Computed values

crystal, space group, system, expt., functional, remark, result
bismuth(III) azide, No. 2, -, -, r2SCANh, -, static dielectric constant 13.0
Y2GeO2, I4/mmm, -, -, "r2SCAN+rVV10, for the best-conducting or the mean polarisation", -, energy of the lowest plasmon for the best-conducting or the mean polarisation 2.45 eV
BaY2Se4, No. 62, -, -, Boltzmann equation in r2SCAN+rVV10, -, "share of the lattice thermal conductivity that is tunnelling between modes at 300 K by the Boltzmann equation in r2SCAN 8.36 %; ratio of the lattice thermal conductivity in r2SCAN with dispersion forces at 300 K in the best direction to that in the worst 2.21; lattice thermal conductivity in r2SCAN with dispersion forces at 300 K in the worst direction 1.84 W/(m K); mean width of the phonons, as a share of their frequency, in r2SCAN with dispersion forces at 300 K 1.1 %; mean lattice thermal conductivity at 300 K by the Boltzmann equation in r2SCAN 2.61 W/(m K)"
tetragonal lead tungsten oxide, -, -, "formation enthalpy -1121 kJ/mol (298 K, Kubaschewski's thermochemical tables)", r2SCAN+rVV10, -, formation energy -2.11 eV/atom
ZrCoSn(20-21) surface, No. 189, -, -, DFT-r2SCAN, -, surface energy 1.64 J/m2
Sc2BiP, No. 194, -, -, r2SCAN+rVV10, -, density 6.11 g/cm³; energy above competing phases 27 meV/atom; cohesive energy 4.88 eV/atom; states at Fermi level 0.46 per eV per atom
Mn2O(BO3), No. 14, -, -, "r2SCAN+U, with HSE06's ε∞", -, static dielectric constant 10.8
Na5Ag2Tl5(0001) surface, No. 166, -, -, DFT-r2SCAN, -, work function 3.08 eV
NiPd2Sn4, No. 166, -, -, r2SCAN with the coupling to phonons, -, Sommerfeld coefficient γ in r2SCAN 7.25 mJ/(mol K²)
Li2Ca3Zn2P4, C2/m, -, -, the Bethe-Salpeter equation for an X-ray absorption spectrum (on r2SCAN's bands), at one of P's 2 sites, cross-section at the first peak of the P K edge by the Bethe-Salpeter equation 0.17 Mb
BaZnSb2(101) surface, No. 139, -, -, DFT-r2SCAN, -, surface energy 0.47 J/m2
Cu2MgIn2S5(312) surface, No. 8, -, -, DFT-r2SCAN, -, surface energy 0.56 J/m2
Ca2MnTiO6, No. 14, -, -, DFT-HSE06, -, calculated least direct gap 3.20 eV
MgZr3Pd12, No. 123, -, -, "r2SCAN, with independent particles", -, film's extinction coefficient k at 248 nm 2.66; film's refractive index n at 248 nm 1.52
LiNbO3-type ZnSnO3, R3c, "temperature: 300, bands: hse06, carriers: electrons, doping: 19", -, r2SCAN's bands fitted to HSE06's (without spin-orbit coupling), -, "band gap of the bands used, in HSE06 3.13 eV"
HoCuGe, No. 186, -, -, DFT-r2SCAN, 4f moments left out, magnetic moment 0.00 μB/atom